- Sc2OsAl (space group P4/mmm): r²SCAN volume 18 Å³ per atom
- Ni8Si2P (space group C2/m), (40-1) surface: RPBE adsorption energy of N by RPBE -0.20 eV
- rubidium copper fluoride (Rb2CuF5) (space group Pnma): r²SCAN formation energy -2.5 eV per atom
- Ca4S3 (space group R-3m): optB86b-vdW exfoliation energy 93.4 meV/Å²
- TiRh2Cu (space group P4/mmm), (111) surface: r²SCAN+rVV10 surface energy 2.5 J/m²
- Ba9Ca17PdO27 (space group Cm), no spin: r²SCAN0 formation energy -2.9 eV per atom
- Ti4BN2 (space group Cmcm): r²SCAN shear modulus 146 GPa, Young's modulus 362 GPa
- Ce-Co-Cu compound CeCo3Cu2 (space group P6/mmm), (10-10) surface: RPBE work function 3.1 eV
- ZrSb (space group Cmcm): r²SCAN density 7.44 g/cm³, energy above competing phases -47 meV/atom, cohesive energy 4.93 eV/atom, states at Fermi level 0.63 per eV per atom
- zinc zirconium niobium oxide (ZnZrNb2O8) (space group C2/c): HSEsol volume 11 Å³ per atom
- Ca-La-Al compound CaLaAl (space group P63/mmc), (11-20) surface: r²SCAN surface energy 0.9 J/m²
- ZrPd2 (space group I4/mmm): r²SCAN density 9.79 g/cm³, energy above competing phases 11 meV/atom, cohesive energy 5.41 eV/atom, states at Fermi level 0.58 per eV per atom
- vanadium cobalt boride (VCo2B4) (space group Immm): r²SCAN density 6.55 g/cm³, energy above competing phases -4 meV/atom, cohesive energy 6.07 eV/atom, states at Fermi level 0.30 per eV per atom
- Sc-Mg-Co compound Sc2Mg2Co (space group I4/mmm), (001) surface: r²SCAN (remark: on (001), nearest to Mg) barrier to splitting gaseous H2 in r2SCAN 0.89 eV, transition-state energy for splitting H2 in r2SCAN 0.89 eV
- cubic Sc2O3 (space group Ia-3): r²SCAN volume 12 Å³ per atom; vs measured: volume = 11.96 Å³/atom (diffraction)
- Pb3GeO5(101) (space group P21): r²SCAN+rVV10 semilocal electron affinity 2.77 eV, semilocal ionisation energy 5.50 eV
- lanthanum hafnium nitride (LaHfN2) (space group R-3m): r²SCAN formation energy -1.8 eV per atom
- strontium silver tin sulfide (SrAg2SnS4) (space group I222): HSE06 with spin-orbit coupling excess of the least direct gap over the band gap by HSE06 with spin-orbit coupling 0.74 eV, narrowing of HSE06's band gap by spin-orbit coupling 0.00 eV
- aluminum vanadium oxide (Al31VO48) (space group R3): r²SCAN (remark: the magnetic order is undecided) largest atomic moment 1.49 μB, magnetisation 0.03 T, lead of parallel spins over the best other order 0.0 meV per magnetic atom
- Sm2O2Te (space group I4/mmm): r²SCAN volume 20 Å³ per atom; vs measured: volume = 20.23 Å³/atom (diffraction)
- TaW (space group Cmmm): r²SCAN elongation of the equilibrium shape 1.02, flatness of the equilibrium shape 1.02, mean surface energy of the equilibrium shape 3.11 J/m², formation energy of a 5 nm particle 0.354 eV per atom, sphericity of the equilibrium shape 0.94
- hexagonal antiperovskite Ba3SbN (space group P63/mmc): r²SCAN volume 33 Å³ per atom
- C4H4N2S2 (space group P21/c): r²SCAN+rVV10 bulk modulus 14 GPa
- Pb2SiS6 (space group Ibam): r²SCAN+rVV10 formation energy -0.2 eV per atom
- Mg3BN3 (space group P4/mmm), silver in an interstitial position (Ag_i): the study of a defect (r²SCAN, against HSE06's band edges) defect's formation energy in mid-gap, under the growth that favours it 5.11 eV, interstitial's formation energy in mid-gap, from its element 5.11 eV
- Ca8Nb7O20(PO6)(O2)3 (space group P1): r²SCAN density 3.79 g/cm³, energy above competing phases 119 meV/atom, cohesive energy 6.05 eV/atom
- Mg2ZrO4 (space group C2/m), interstitial Ag: r²SCAN, against HSE06's band edges defect's donor level, below the conduction-band bottom 1.00 eV, defect's acceptor level, above the valence-band top 4.57 eV, defect's deepest level, from the nearer band edge 1.43 eV
- Mn5GeSi2 (space group Cmcm), (100) surface: r²SCAN+rVV10 surface energy 1.9 J/m²
- Ca-Mg-Pd compound CaMg8Pd4 (space group I4/mmm), (110) surface: r²SCAN surface energy 1.0 J/m²
- Gd2PdGe2 (space group C2/m): r²SCAN (remark: the magnetic order is undecided) magnetic moment 0.0 μB per atom
- double perovskite Nd2CoMnO6: r²SCAN+U formation energy -2.8 eV per atom
- calcium indium arsenide (Ca3In2As4) (space group Pnnm): r²SCAN+rVV10 bulk modulus 51 GPa